Computed values

Task: estimate the PBEsol result for InScZnO4 (space group #160).
Answer: hole mass (harmonic mean over directions) 1.907 m_e, shear modulus (Hill average) 53.30 GPa, Young's modulus (Hill average) 143.7 GPa, elastic constant C11 250.1 GPa and elastic constant C12 157.4 GPa

Q: What does PBEsol give for PtZnC4N4 (space group #132)?
A: The volume is 19 Å³/atom.

Task: estimate the PBEsol result for W4Nb3Mo (space group #8) (+0.75% biaxial strain in the (001) plane).
Answer: lowest optical phonon at the zone centre (negative if imaginary) 142.4 cm⁻¹

Q: What does BEEF-vdW give for Y4PAsBi2 (space group #10)?
A: The density of states within about 0.2 eV of the Fermi level is 0.204 states/eV per atom.

Q: What does PBEsol give for GaB3Sb3As (space group Pmm2) (remark: doubtful: the gap is so narrow that the bands may be inverted)?
A: The hole mass (harmonic mean over directions) is 0.185 m_e.

Task: estimate the DD-RSH-CAM result for BeZn2SeTe2 (space group #44).
Answer: computed band gap 2.7 eV

Q: What does HSE06 give for TiCo2Si (space group Fm-3m)?
A: The lowest optical phonon at the zone centre (negative if imaginary) is 250.3 cm⁻¹.

Q: What does PBEsol give for ZrCo3B (space group #221) (on the lattice of ZrRh3B)?
A: The density of states within about 0.2 eV of the Fermi level is 0.439 states/eV per atom and the largest spin moment on one atom is 0.000 μB.

Q: What does PET-OMat-S (machine-learned potential) give for Cu2SiSeTe2 (space group #36) (remark: without LO-TO splitting)?
A: The highest zone-center phonon is 350 cm-1.

Q: What does PBEsol give for beta-silicon carbide?
A: The volume is 10 Å³/atom.
Experiment gives SiC (F-43m) a volume of 10.35 Å³/atom (diffraction).

Q: What does r²SCAN give for SrSnTe2 (space group R-3m)?
A: The electron effective mass is 0.22 m_e.

Task: estimate the r²SCAN result for germanium dioxide (space group #205).
Answer: volume 9 Å³/atom
When GeO2 (P42/mnm) is measured, the volume is 9.26 Å³/atom (diffraction).

Q: What does r²SCAN give for MgZrZn2 (space group #38)?
A: The volume is 18 Å³/atom.

Task: estimate the LDA result for Sr2Zn (space group #139).
Answer: formation energy -0.1 eV/atom

Task: estimate the HSE06 result for In2CO (space group I-42d).
Answer: computed smallest direct gap 0.799 eV

Task: estimate the HSE06 result for chalcopyrite CdGeAs2 (space group I-42d).
Answer: formation energy -0.2 eV/atom
When CdGeAs2 (I-42d) is measured, the formation enthalpy is -64.8 kJ/mol.